First-principles data

At the r2SCANh level, Li3Zn2SbO6 (C2/m) shows a V/N of 9.5 Å³/atom.
At the r2SCAN level, Sr2BN5 (P2/m, No. 10) shows a V/N of 16.5 Å³/atom.
According to r2SCAN+U, Co2Cs2O5 (R3m, No. 160) has a V/N of 21.3 Å³/atom.
According to r2SCAN, OsNiK2O6 (Fm-3m, No. 225) has a V/N of 11.9 Å³/atom.
At the r2SCAN+rVV10 level, Cu2GeTeI2 (P3m1, No. 156) shows a V/N of 27.9 Å³/atom.
According to r2SCAN+U+rVV10, MnAgO2 (C2/m, No. 12) has a V/N of 12.4 Å³/atom.
At the r2SCAN level, AlZn2Ni2Mn5 (C2/m, No. 12) shows a V/N of 13.5 Å³/atom.
According to r2SCAN, Co2IrAs3S3 (P21) has a V/N of 15.2 Å³/atom.
According to r2SCAN, MnTlO4 (Pnma, No. 62) has a V/N of 15.6 Å³/atom.
According to r2SCAN, ordered In0.5Al0.5SiO3 (C2, No. 5) has a V/N of 17.4 Å³/atom.
At the r2SCAN level, Yb2FeP2 (Ibam) shows a V/N of 20.0 Å³/atom.
According to r2SCAN+rVV10, GaHfS3 (P-3m1) has a V/N of 22.1 Å³/atom.
At the PBE level, MoWKO6 (F-43m, No. 216) shows a V/N of 13.0 Å³/atom.
According to r2SCAN, Co4AlP3 (Pmc21) has a V/N of 11.5 Å³/atom.
In the lab, (C12H8Cl)Cl (P-1) shows a volume of 10.75 Å³/atom (125 K, diffraction). At the r2SCAN+D4 level, (C12H8Cl)Cl (P-1, No. 2) shows a V/N of 11.0 Å³/atom.
According to r2SCAN, PbTa4As3 (Pmm2, No. 25) has a V/N of 18.7 Å³/atom.
According to r2SCAN, FeNiRbF6 (Imma, No. 74) has a V/N of 15.1 Å³/atom.
According to r2SCAN, Ru3CeSi2 (Cccm, No. 66) has a V/N of 16.1 Å³/atom.
At the PBE level, Sc3B2H4 (R-3m, No. 166) shows a V/N of 9.3 Å³/atom.
According to r2SCAN, Al2NiGd (Cmcm, No. 63) has a V/N of 18.0 Å³/atom.
According to HSE06, ordered K1.5Na0.5O (R-3m, No. 166) has a V/N of 20.0 Å³/atom.
According to r2SCAN, Sc3GeB (Cmmm, No. 65) has a V/N of 17.6 Å³/atom.
At the r2SCAN+rVV10 level, InRhLi2 (Pmmm, No. 47) shows a V/N of 15.4 Å³/atom.
As measured, Mg2BaSb2 (P-3m1) has a volume of 31.92 Å³/atom (diffraction). According to rev-vdW-DF2, Mg2BaSb2 (P-3m1, No. 164) has a V/N of 32.2 Å³/atom.